First-principles data

* ScPtCuAl (F-43m): MACE-MPA-0 (machine-learned potential) E_f -0.81 eV per atom
* WRu6Ti5 (Cmmm), on the lattice of WRu6Al5: DFT (PBEsol) bulk modulus B 314 GPa
* Sr4Zr3O10 (I4/mmm, No. 139), +2% uniaxial strain along [100]: SevenNet-l3i5+D3(BJ) (machine-learned potential) energy relative to the unstrained structure 4.703 meV atom⁻¹, σ (uniaxial, tension positive) 4.890 GPa
* Hf3Fe (Pm-3n): HISS (remark: not the ground state) net spin moment 0.19 μB per atom
* C40H24S2 (P-1, No. 2), at 1 GPa: DFT-LDA computed band gap Eg 0.68 eV [experiment: C40H24S2 (P-1): optical gap 1.81 eV (film, UV-vis absorption onset)]
* Ir4AgGa3 (P4/mmm): DFT-LDA volume per atom 13.9 Å^3/atom
* DyCu2Si2 (I4/mmm, No. 139): DFT (PBEsol) computed band gap Eg 0.00 eV
* K2NaBi (P63/mmc, No. 194): DFT-LDA (remark: without LO-TO splitting) highest Γ-point phonon frequency 157 cm-1
* AgCu2Bi4 (R-3m, No. 166): rMS-RPBEl electronic density of states near the Fermi level (within about 0.2 eV) 0.443 states/eV per atom
* KCaClBr2 (Cmcm, No. 63): PET-MAD-S 1.6 (machine-learned potential) E_f -2.42 eV per atom
* C8H6Br2N2 (Pca21, No. 29): rev-vdW-DF2 computed band gap Eg 2.89 eV
* TaCu (Cmcm, No. 63): HSE03 volume per atom 15.0 Å^3/atom
* KBrI6 (R-3m, No. 166): DFT-LDA me* 0.21 m_e
* SrPtGa (P213, No. 198): PET-OMat-S (machine-learned potential) volume per atom 25.7 Å^3/atom
* τ-MnAl: DFT (r2SCAN) bulk modulus B 116 GPa
* Zn4GaAlO7 (P63/mmc, No. 194), on the lattice of Zn4InAlO7: HSE03 computed smallest direct gap 2.562 eV
* Pd2NiSn4 (R-3m, No. 166), +4.5% uniaxial strain along [1-100], other dimensions held: DFT (PBEsol) electronic density of states near the Fermi level (within about 0.2 eV) 0.398 states/eV per atom, energy relative to the unstrained structure 17.40 meV atom⁻¹, σ (uniaxial, tension positive) 5.887 GPa
* Au4Ga3Bi3 (P3m1, No. 156), on the lattice of Au4Ga3Sb3: DFT (PBEsol) computed band gap Eg 0.00 eV
* CaCu2SiSe3Te (Cm), Cm order with 44% unlike pairs: PET-MAD-S 1.6 (machine-learned potential) (remark: doubtful) Voigt–Reuss–Hill shear modulus 12.73 GPa, Young's modulus E in the Hill approximation 35.09 GPa, largest normal-mode wavenumber at the simulation cell's Brillouin-zone center 413.7 cm-1, configurational energy relative to the ordered Cm structure containing 54% unlike pairs 9.434 meV atom⁻¹, Poisson's ratio (Voigt–Reuss–Hill average) 0.379, polycrystalline longitudinal sound velocity 3.691 km/s
* Cs2WI6 (Fm-3m): DFT (r2SCAN) bulk modulus B 11 GPa
* HfS3 (P21/m, No. 11), +1% uniaxial strain along [010], other dimensions held: HSE06+D3 computed smallest direct gap 2.043 eV, energy relative to the unstrained structure 0.921 meV atom⁻¹, σ (uniaxial, tension positive) 1.587 GPa [experiment: HfS3 (monoclinic ZrSe3-type, P21/m): smallest direct gap 2.3 eV (nanostructure, UV-vis-NIR absorption)]
* ZrCo2Sb2 (P-3m1): revTPSS computed band gap Eg 0.00 eV
* CrB-type ZrSi, -2% uniaxial strain along [001]: hybrid DFT (HSE06) volume per atom 17.3 Å^3/atom [experiment: unstrained ZrSi (Cmcm): volume 17.49 Å³/atom (diffraction)]
* HfPtS3Te (P3m1, No. 156), +1.5% uniaxial strain along [0001]: rev-vdW-DF2 volume per atom 23.0 Å^3/atom
* ScMnSnN (P-6m2, No. 187): MACE-MPA-0 (machine-learned potential) bulk modulus B 76 GPa
* SnCd3STe3 (P3m1, No. 156), +1.6% biaxial strain in the (11-20) plane: DFT (PBEsol) volume per atom 33.4 Å^3/atom
* Fe6SiC2F6 (P-31m, No. 162), on the lattice of Ti6SiC2F6: DFT-LDA electronic density of states near the Fermi level (within about 0.4 eV) 1.113 states/eV per atom, near-EF spin polarization -63.13 %, max. atomic spin moment ms 2.670 μB
* C14H10N4S4 (C2/m, No. 12), -3.6% uniaxial strain along [001]: HSE06+D3(BJ) computed band gap Eg 0.00 eV
* C4H5NO3 (P212121, No. 19), at 4 GPa: rVV10 (remark: doubtful) directionally averaged hole effective mass (harmonic mean) 6.569 m_e
* brannerite-type ZnV2O6 (C2/m, No. 12), +1% uniaxial strain along [001]: DFT (r2SCAN) volume per atom 11.0 Å^3/atom [experiment: unstrained ZnV2O6 (C2): volume 11.07 Å³/atom (diffraction)]
* FeGe2SeTe2 (C2/m, No. 12): DFT (PBEsol) (remark: doubtful: the cell's symmetry or starting geometry may have kept it from a lower structure) net spin moment 0.00 μB per atom
* C4H9N (P21/c, No. 14), +2.25% shear strain between [100] and [010]: r²SCAN+rVV10 energy relative to the unstrained structure 0.119 meV atom⁻¹, shear stress σs 0.160 GPa